{"compound": "B3 zinc(II) oxide", "system": "biaxial ε_∥ = +2.25%, (001) plane", "method": "PBEsol", "transverse speed of sound in a polycrystal [km/s]": 2.625, "elastic Debye temperature [K]": 386.4, "experiment": "unstrained ZnO (P63mc): transverse speed of sound = 2835 m/s (ceramic, microwave sintered, extrapolated to zero porosity, ultrasonic velocity); unstrained ZnO (wurtzite, P63mc): Debye temperature = 416 K (calorimetric, low-temperature limit)"}
{"compound": "cubic barium tin oxide", "method": "PBE", "Poisson's ratio (Hill average)": 0.231, "longitudinal speed of sound in a polycrystal [km/s]": 6.102, "transverse speed of sound in a polycrystal [km/s]": 3.609, "elastic Debye temperature [K]": 487.2, "experiment": "Poisson's ratio = 0.22 (cubic, ceramic, 298 K, about 95% dense, derived from measured E and G), longitudinal speed of sound = 6373 m/s (ceramic, 95% dense, ultrasonic pulse-echo), transverse speed of sound = 3.81 km/s (at 95% of the theoretical density, at room temperature, by ultrasonic pulse-echo, on a sintered polycrystal), Debye temperature = 497 K (single crystal, calorimetric, flux-grown, undoped)"}
{"compound": "BeTe", "space_group": "F-43m", "method": "PBEsol+D3+SOC", "calculated band gap [eV]": 1.49, "experiment": "band gap = 2.8 eV"}
{"compound": "HfSiC2", "space_group": "P3m1", "method": "PET-MAD-S 1.6 (machine-learned potential)", "bulk modulus [GPa]": 168}
{"compound": "sudburyite (palladium monoantimonide)", "space_group": "P6_3/mmc", "method": "r2SCAN", "resistivity from phonons at 300 K (in the basal plane) [μΩ cm]": 14.08, "resistivity from phonons at 300 K (along c) [μΩ cm]": 15.76, "electrons' mean free path at 300 K [nm]": 7.606}
{"compound": "CsZnCl3", "space_group": "Pm-3m", "method": "PBEsol", "remark": "doubtful", "hole mass (harmonic mean over directions) [m_e]": 1.211}
{"compound": "rhombohedral yttrium oxide fluoride", "space_group": "R-3m", "system": "under 10 GPa", "method": "r2SCAN", "lowest optical phonon at the zone centre (negative if imaginary) [cm⁻¹]": 144.8}
{"compound": "CsRb3H4", "space_group": "Pm-3m", "method": "PBEsol", "volume [Å³ per atom]": 27.4}
{"compound": "KCuTe", "space_group": "P4/nmm", "method": "PBEsol", "hole mass (harmonic mean over directions) [m_e]": 0.315}
{"compound": "B2 NiGa", "method": "PET-OMAD-S (machine-learned potential)", "bulk modulus [GPa]": 153}
{"compound": "CaMg2Sb2", "space_group": "P-3m1", "system": "biaxial ε_∥ = +1%, (0001) plane", "method": "PET-OMAD-S+D3(BJ) (machine-learned potential)", "mean lattice thermal conductivity at 300 K [W/(m K)]": 5.862, "lattice thermal conductivity across the c axis at 300 K [W/(m K)]": 5.847, "lattice thermal conductivity along the c axis at 300 K [W/(m K)]": 5.893, "mean lattice thermal conductivity at 300 K with a single isotope of each element [W/(m K)]": 5.929, "experiment": "unstrained CaMg2Sb2 (P-3m1): thermal conductivity = 4.55 W/(m K) (polycrystal, 295 K, laser flash)"}
{"compound": "NiAs-type SnCu", "system": "uniaxially strained by +2% along [0001]", "method": "r2SCAN", "resistivity times mean free path, ρλ (in the basal plane) [10⁻¹⁶ Ω m²]": 8.656, "resistivity times mean free path, ρλ (along c) [10⁻¹⁶ Ω m²]": 10.43, "energy relative to the unstrained cell [meV/atom]": 2.830, "uniaxial stress, positive in tension [GPa]": 2.438}